First-principles data

FeB-type HfSi, 5 GPa
functional: PET-OMAD-S (machine-learned potential)
min. optical phonon freq. at Γ (imag. as negative): 112.9 cm⁻¹

CaHf2Ir2 (space group I4/mmm)
functional: r2SCAN
theoretical density: 11.83 g cm⁻³
mean NN distance: 2.782 Å
length of lattice vector a: 4.447 Å
lattice constant c: 11.10 Å
avg. NN distance at the Hf site (4 neighbors): 2.672 Å

ZrCuIn (space group P6_3/mmc), lattice parameters set to ZrAuIn values
functional: MS0
near-Fermi-level density of states (DOS, window half-width ≈ 0.2 eV): 0.325 states/eV per atom

K3TeO3F3 (space group R3)
functional: SevenNet-l3i5 (machine-learned potential)
bulk modulus B0: 30 GPa

MnCo2Al (space group Fm-3m)
functional: vdW-DF2
remark: without LO-TO splitting
highest-frequency Γ mode without LO–TO splitting: 315 cm⁻¹

CrSnO2 (space group P6_3/mmc), +0.75% equibiaxial strain in (11-20)
functional: r2SCAN
near-Fermi-level density of states (DOS, window half-width ≈ 0.2 eV): 0.101 states/eV per atom
spin polarisation in the vicinity of the Fermi level: 4.93 %
largest on-site spin moment: 2.633 μB
elastic strain energy: 1.207 meV atom⁻¹
average of the two in-plane principal stresses (tension taken as positive): 2.041 GPa

Hf3N4 (space group C2/m), -2.25% equibiaxial strain in (001)
functional: LDA
cell volume per atom: 12.2 A^3/atom
measured: unstrained Hf3N4 (I-43d): volume = 10.75 Å³/atom (diffraction)

LuTaN2O (space group Pmc2_1)
functional: PBEsol
static relative permittivity: 37.4

Fe5Ga (space group Cmmm), +1.6% equibiaxial strain in (001)
functional: r2SCAN
min. optical phonon freq. at Γ (imag. as negative): 92.50 cm⁻¹

SrPt2B2C (space group I4/mmm)
functional: MS-PBEl
cell volume per atom: 13.4 A^3/atom

FrK3I4 (space group Cmmm)
functional: HSE06
theoretical minimum direct band gap: 4.669 eV

HfTiSi (space group P-62m)
functional: r2SCAN+SOC
cell volume per atom: 17.1 A^3/atom

rock-salt SrO (space group Fm-3m), uniaxially strained by -2.4% along [111]
functional: LDA
elastic strain energy: 4.255 meV atom⁻¹
uniaxial stress (tension positive): -3.264 GPa

Sn5S2Te3 (space group Cm), -1% biaxial strain in the (001) plane
functional: SevenNet-0 (machine-learned potential)
remark: doubtful: it relaxed to a cell whose proportions differ from the given one's by over 8%
elastic strain energy: -3.713 meV atom⁻¹
average of the two in-plane principal stresses (tension taken as positive): -0.455 GPa

LuRu (space group Pm-3m)
functional: PBEsol
electron-phonon coupling strength λ: 0.424
electron mean free path at 300 K: 9.118 nm

Ti2Pt3 (space group C2/m)
functional: LDA
near-Fermi-level density of states (DOS, window half-width ≈ 0.2 eV): 0.855 states/eV per atom